Simulation summary

1. orthorhombic Ge1 Sb1 Ta1 Ti5 in Pmm2, #25: DFT (r2SCAN) volume 17.1 Å³/atom
2. rhombohedral Cu1 Dy1 Te3 Tl2 in R3m, #160: DFT (r2SCAN) volume 31.9 Å³/atom
3. tetragonal Al1 Li2 S4 Tl1 in I$\bar{4}$2m, #121: r2SCAN+rVV10 volume 21.2 Å³/atom
4. orthorhombic Be1 Cs1 O4 P1 in Pnma, #62: r2SCAN, of the electrons alone, at long wavelengths birefringence 0.004, refractive index 1.621
5. pyrite-type RhTe$_{2}$: DFT (PBEsol) logarithmic mean energy of the phonons that couple 12.1 meV, London penetration depth without defects 63 nm, coherence length without defects 125 nm, spread of the superconducting gap over the Fermi surface 91 %, product of λ and the phonons' mean square energy 134 meV²
6. monoclinic Cs3 F6 In1 in P2$_{1}$/c, #14: DFT (r2SCAN) density 4.59 g/cm³, energy above competing phases -21 meV/atom, cohesive energy 3.95 eV/atom
7. wurtzite InP in P63mc: hybrid DFT (HSE06) energy of formation -0.33 eV/atom; vs experiment: InP (F-43m): formation enthalpy = -75 kJ/mol (298 K, thermochemical tables)
8. Li7B2 in Cmmm: DFT (r2SCAN) volume 16.3 Å³/atom